First-principles data

PBE run on FeGe2 in I4/mcm, (101) surface, 3.7 Å film (remark: not the ground state) finished: electron work function = 4.29 eV
r²SCAN run on FeAs2, (100) film, about 10 Å thick (remark: doubtful) finished: electron work function = 4.79 eV
PBEsol run on AlB4As5 (11-20) surface in R3m, #160, t_film = 5.3 Å finished: electron work function = 5.36 eV
PBE+rVV10L run on ordered W0.5Mo0.5 (110) surface in Cmme, #67, t_film = 5.1 Å finished: electron work function = 4.34 eV
r2SCAN+SOC run on Th2Al in I4/mcm, (101) surface, 13.5 Å film finished: electron work function = 3.17 eV
PBE run on CaSi, (001) film, about 8 Å thick, with La for the outermost Ca finished: electron work function = 2.58 eV
PBE run on ZrSeTe, bismuth-for-tellurium substitution (BiTe) in a sheet, 25% Bi-doped, at an in-plane biaxial strain of -2% (remark: doubtful) finished: electron work function = 4.93 eV
LDA run on SnP (tin monophosphide) in I4mm, #107, (110) surface, t_film = 13.5 Å finished: electron work function = 4.54 eV
PBE run on ordered Zr0.5Ti0.5Se2, 2D form finished: electron work function = 5.32 eV
LDA run on trigonal Te in P3121, (0001) surface, 4.0 Å film finished: electron work function = 4.44 eV; vs measured: Te (hexagonal, P3121): work function 4.95 eV
RPBE run on C (carbon), substitutional silicon dopant (SiC) in a sheet, with 1.85% silicon (remark: doubtful) finished: electron work function = 4.14 eV
PBE run on ordered W0.5Mo0.5Te2 in Pmn2_1, #31, 2D form, number of layers: 2 finished: electron work function = 4.33 eV
PBEsol run on ordered Ta0.5Nb0.5As0.5P0.5 (100) surface in Imm2, #44, t_film = 6.7 Å finished: electron work function = 4.81 eV
PBE run on dhcp K in P63/mmc, (10-10) surface, 12.2 Å film finished: electron work function = 2.35 eV; vs measured: K (Im-3m): work function 2.22 eV (average value)
LDA run on BeGePAs (11-20) surface in R3m, #160, t_film = 5.6 Å finished: electron work function = 5.45 eV
PBE run on rocksalt tin arsenide (110) surface in Fm-3m, #225, t_film = 8.1 Å finished: electron work function = 4.86 eV
PBEsol run on MoFe2B4, film, in (001) orientation,, around 12 angstroms thick, outermost iron swapped out for osmium finished: electron work function = 5.30 eV
PBE run on ordered W0.5Mo0.5Si2 (100) surface in C2/m, #12, t_film = 8.1 Å finished: electron work function = 4.41 eV
r²SCAN run on CuGaI4 in C2/m, #12, 2D form, thickness 1 layer finished: electron work function = 5.11 eV
PBEsol run on Ta (tantalum), film, in (111) orientation,, around 10 angstroms thick, outermost tantalum swapped out for titanium finished: electron work function = 3.42 eV
r2SCAN+D3(BJ) run on NbMoSe4 in Cm, #8, 2D form, thickness 1 layer finished: electron work function = 5.65 eV
optB86b-vdW run on CoFe (010) surface in Cmmm, #65, t_film = 16.0 Å finished: electron work function = 5.11 eV
PBE run on C49 titanium disilicide (001) surface in Cmcm, #63, t_film = 7.1 Å finished: electron work function = 4.43 eV; vs measured: TiSi2 (Fddd): work function 3.95 eV
PBEsol run on WTiN2 in P-3m1, (10-10) surface, 4.9 Å film finished: electron work function = 4.32 eV
PBE run on ordered WSi0.5Ge1.5 (010) surface in Amm2, #38, t_film = 9.4 Å finished: electron work function = 4.42 eV
PW91 run on TaAl12, (001) film, about 8 Å thick, with Ag for the outermost Al finished: electron work function = 4.48 eV
PBEsol run on B2 nickel monoaluminide (110) surface, t_film = 8.2 Å finished: electron work function = 4.86 eV; vs measured: work function 4.81 eV (CsCl structure (B2), (110) face, photoemission low-energy cutoff)
r²SCAN run on L12-ordered CuAu3 (111) surface, t_film = 6.9 Å finished: electron work function = 5.17 eV
LDA run on 1T-titanium diselenide, 2D form, number of layers: 3 finished: electron work function = 5.49 eV
LDA run on fluorite-type purple plague (111) surface, t_film = 13.9 Å finished: electron work function = 4.45 eV
PBE run on BaZrPI (11-20) surface in R3m, #160, t_film = 8.1 Å finished: electron work function = 2.22 eV
r2SCAN+rVV10 run on Pd4Se (001) surface in P-42_1c, #114, t_film = 11.3 Å finished: electron work function = 4.78 eV